{"formula": "Li3Sb", "sg": "Fm-3m", "case": "-1.5% uniaxial strain along [111]", "xc": "MACE-MPA-0 (machine-learned potential)", "total energy per atom referenced to zero strain [meV per atom]": 1.247, "stress along the uniaxial loading direction (positive for tension) [GPa]": -1.533}
{"formula": "antifluorite rubidium selenide", "case": "ε_biax = +1.5% in the (001) plane", "xc": "WC", "calculated direct band gap [eV]": 2.068}
{"formula": "cubic niobium carbide", "xc": "r2SCAN", "average volume per atom [Å³ per atom]": 11, "observed": "volume = 11.16 Å³/atom (diffraction)"}
{"formula": "trinickel diselenide", "sg": "R32", "case": "lattice fixed to that of Ni₃S₂", "xc": "PBEsol", "avg. NN distance r_NN [Å]": 2.220, "average Se-site bond length (6 nearest neighbors) [Å]": 2.274}
{"formula": "body-centered cubic lithium", "case": "(111)-plane biaxial strain: -2.25%, cell clamped out of plane", "xc": "PET-OMat-S (machine-learned potential)", "total energy per atom referenced to zero strain [meV per atom]": 2.136, "direction-averaged in-plane stress σ_ip (positive for tension) [GPa]": -0.781}
{"formula": "In₄As₃Sb", "sg": "P3m1", "xc": "GFN1-xTB (tight binding)", "average volume per atom [Å³ per atom]": 30}
{"formula": "indium antimonide-I", "xc": "PET-OMAD-S (machine-learned potential)", "average volume per atom [Å³ per atom]": 35, "observed": "volume = 33.98 Å³/atom (diffraction)"}
{"formula": "cubic boron phosphide", "xc": "PET-MAD-S 1.6 (machine-learned potential)", "relative energy vs. the wurtzite polymorph [meV per atom]": -24.69}
{"formula": "BeZnS₂", "sg": "P-4m2", "xc": "PBEsol", "CBM effective mass [m_0]": 0.41}
{"formula": "WMoGeSi₃", "sg": "P4mm", "xc": "PBEsol", "ρ × λ parallel to the c axis [10⁻¹⁶ Ω m²]": 39.64}
{"formula": "B1 zirconium nitride", "case": "pressure: 4 GPa", "xc": "LDA", "calculated band-gap energy [eV]": 0.0, "observed": "ZrN (NaCl type, Fm-3m) at ambient pressure: band gap = 0 eV (a metal, no gap)"}
{"formula": "HfSiC₂", "sg": "P-4m2", "xc": "PBE", "average volume per atom [Å³ per atom]": 13}
{"formula": "LiBaF3", "sg": "Pm-3m", "case": "+2% uniaxial strain along [001]", "xc": "r2SCAN", "calculated direct band gap [eV]": 7.336, "observed": "unstrained LiBaF3 (Pm-3m): band gap = 9.8 eV"}
{"formula": "discandium carbide", "sg": "R-3m", "xc": "r2SCAN", "remark": "doubtful", "intrinsic resistivity at 300 K [μΩ-cm]": 54}
{"formula": "zincblende indium phosphide", "case": "ε_biax = -1.5% in the (001) plane", "xc": "GFN1-xTB (tight binding)", "total energy per atom referenced to zero strain [meV per atom]": 2.966, "direction-averaged in-plane stress σ_ip (positive for tension) [GPa]": -1.205}
{"formula": "delta-AuSn", "xc": "PBEsol", "mean density of states in a window of roughly ±0.2 eV centred on E_F [states/eV per atom]": 0.326, "average v_F [10⁵ m/s]": 11.49, "orientationally averaged unscreened plasma frequency [eV]": 7.354, "free-carrier plasma energy in the ab plane [eV]": 7.592, "intraband plasma frequency ω_p (E ∥ c) [eV]": 6.853, "direction-averaged ρλ [10⁻¹⁶ Ω m²]": 10.93}